Simulation summary

Calculations on monoclinic LaAs2P3 (space group No. 11) with HSE06 yield a computed least direct gap of 0.87 eV, a computed band gap with spin-orbit coupling of 0.06 eV, a density of 4.65 g/cm³ and an energy above competing phases of 19 meV/atom.

Calculations on the (110) surface plane of tetragonal NiPtAl2 (space group No. 123) (no spin) with r²SCAN yield a surface energy of 1.39 J/m2.

With r2SCAN+rVV10, we obtain for Ti3CrCo2 (space group Cmmm) an energy of formation of -0.22 eV/atom.

Calculations on tetragonal Sr2ZnMoO6 (space group No. 87) with HSE06 yield a computed band gap of 3.65 eV. Experiment gives Sr2ZnMoO6 (I4/m) a band gap of 2.7 eV (powder, diffuse reflectance).

With r²SCAN, we obtain for the (10-12) surface of ZrNiIr (space group P63/mmc) (no spin) a work function of 4.34 eV.

With r2SCAN+D4, we obtain for the (0001) surface of 2H-WS2 (space group P63/mmc) an ionization energy of 5.51 eV. Experiment gives WS2 (R3m) an ionisation energy of 5.74 eV (film, 1 layer).

With r²SCAN, we obtain for orthorhombic ordered GaAl2O5 (space group No. 58) a volume of 12.0 Å³/atom.

Calculations on triclinic Li2ZnGeTeS3 (space group No. 1) with r2SCAN+rVV10 yield an energy of formation of -0.90 eV/atom.